compound  space group  system  functional  remark  result  experiment
TaNiGe  Pnma  -  DFT-PBE  -  largest spin moment on one atom 0.000 μB  -
Na14Co2O9  P-3  -  DFT-r2SCAN  -  largest spin moment on one atom 2.570 μB  -
Na2ScMnF7  Ima2  -  DFT-r2SCAN  -  largest spin moment on one atom 4.610 μB  -
MnS  R-3m  (0001) in-plane biaxial strain of +3.6%  DFT (LDA)  -  largest spin moment on one atom 3.998 μB; hole mass (harmonic mean over directions) 0.269 m_e  unstrained MnS (α, Fm-3m): ordered moment 5 μB (for Mn, 4.2 K)
LiFeS2O8  C2/m  +1.5% biaxial strain in the (100) plane, other dimensions held  PBE+U  -  largest spin moment on one atom 4.177 μB  unstrained LiFeS2O8 (P21/c): ordered moment 4.33 μB (for Fe, 1.85 K, neutron powder diffraction)
Rb2MnF6  Fm-3m  -  rVV10+U  -  largest spin moment on one atom 2.895 μB  -
NiBi2PbO6  R3  -  DFT-PBEsol  -  largest spin moment on one atom 1.505 μB  -
KCuCrN2  P-4m2  -  DFT-PBEsol  -  largest spin moment on one atom 2.447 μB  -
Li6Ti2VF18  P-3  -  PBE+U  -  largest spin moment on one atom 0.990 μB  -
MnI2  -  2D form  DFT-PBEsol  not the ground state  largest spin moment on one atom 4.338 μB  -
Cr2F3Cl3  -  2D form, uniaxial ΔL/L_0 = +0.8% along the in-plane direction orthogonal to a shortest lattice vector  DFT-PBEsol  -  largest spin moment on one atom 2.716 μB; energy relative to the unstrained cell 0.202 meV/atom; uniaxial stress, positive in tension 0.385 N/m  -
cubic K2ReBr6  -  (111) in-plane biaxial strain of -2%  optB86b-vdW  not the ground state  largest spin moment on one atom 2.342 μB  -
CoCO3  R-3c  [0001] axis strained by +3%, remaining dimensions unchanged  DFT-r2SCAN  -  largest spin moment on one atom 2.599 μB; energy relative to the unstrained cell 4.054 meV/atom; uniaxial stress, positive in tension 4.580 GPa  -
Na4CuFeF8  I4/mcm  -  PBE+U  -  largest spin moment on one atom 3.800 μB  -
NaMn4Co3O12  Im-3  -  DFT-r2SCAN  -  largest spin moment on one atom 3.330 μB  -
Zn4VGaO7  C2/c  -  DFT-r2SCAN  -  largest spin moment on one atom 1.940 μB  -
MnZnO2  Pmc21  -  DFT-PBE  -  largest spin moment on one atom 4.375 μB  -
K2Cr9O19  C2/m  -  PBE+U  -  largest spin moment on one atom 2.610 μB  -
LiTi2VF11  C2/m  -  DFT-r2SCAN  -  largest spin moment on one atom 2.430 μB  -
LiCo6Pb4  R-3m  -  DFT-PBE  -  largest spin moment on one atom 1.350 μB  -
Y4Mn9O17  P1  -  PBE+U  -  largest spin moment on one atom 4.580 μB  -
Hf2ZrVO8  Cmmm  (001) in-plane biaxial strain of -1.2%  DFT-r2SCAN  -  largest spin moment on one atom 0.993 μB; energy relative to the unstrained cell 4.337 meV/atom; mean in-plane stress, positive in tension -4.661 GPa  -
Bi2FeAlO6  Pmm2  -  rev-vdW-DF2  not the ground state  largest spin moment on one atom 3.898 μB  -
Mo4GaSe4S4  Cm  [001] axis strained by -2.25%, remaining dimensions unchanged  DFT-PBEsol  -  largest spin moment on one atom 0.122 μB; energy relative to the unstrained cell 5.054 meV/atom; uniaxial stress, positive in tension -3.938 GPa  -